DFT results

We ran DFT (PBEsol) on cubic BP and found that its lattice constant a is 4.521 Å, its density is 3.003 g/cm³, its mean distance to the nearest neighbour is 1.958 Å, its shortest distance from P to its first shell of neighbours is 1.958 Å and its longest distance from P to its first shell of neighbours is 1.958 Å. In the lab, it shows a = 4.538 Å (zincblende, 298 K) and a density of 2.97 g/cm³ (cubic, theoretical density).

When oldhamite (CaS) ((111) plane strained biaxially by +1.6%, remaining dimensions unchanged) is calculated with GW (G0W0 from LDA), the computed band gap is 4.15 eV. Experimentally, unstrained CaS (Fm-3m) has a band gap of 4.41 eV.

We ran DFT (PBEsol) on hexagonal close-packed Lu ((0001) plane strained biaxially by +3%, remaining dimensions unchanged) and found that its density of states within about 0.2 eV of the Fermi level is 1.665 states/eV per atom, its mean Fermi velocity is 3.062 10⁵ m/s, its Drude plasma energy (mean over directions) is 4.209 eV, its Drude plasma energy (in the basal plane) is 3.586 eV, its Drude plasma energy (along c) is 5.236 eV and its resistivity times mean free path, ρλ (mean over directions) is 9.894 10⁻¹⁶ Ω m².

When cubic Mg$_{2}$Si (-1.5% uniaxial deformation along [001]) is calculated with r²SCAN+rVV10, the volume is 20.8 Å³ per atom. Experiment gives unstrained Mg2Si (Fm-3m) a volume of 21.22 Å³/atom (diffraction).

We ran DFT (PBEsol) on NaAu$_{2}$ (#191) and found that its phonon-limited resistivity at 300 K is 3.7 μΩ cm.

We ran r2SCAN meta-GGA on IrSn2 (Fm-3m) and found that its phonon-limited resistivity at 300 K is 15.0 μΩ cm.

We ran DFT (PBE) on Ca$_{4}$S$_{3}$O (#221) and found that its bulk modulus is 63 GPa.

We ran r2SCAN meta-GGA on Hf$_{2}$NbCN$_{2}$ (#156) (in the Hf$_{2}$ZrCN$_{2}$ lattice) and found that its computed band gap is 0.00 eV.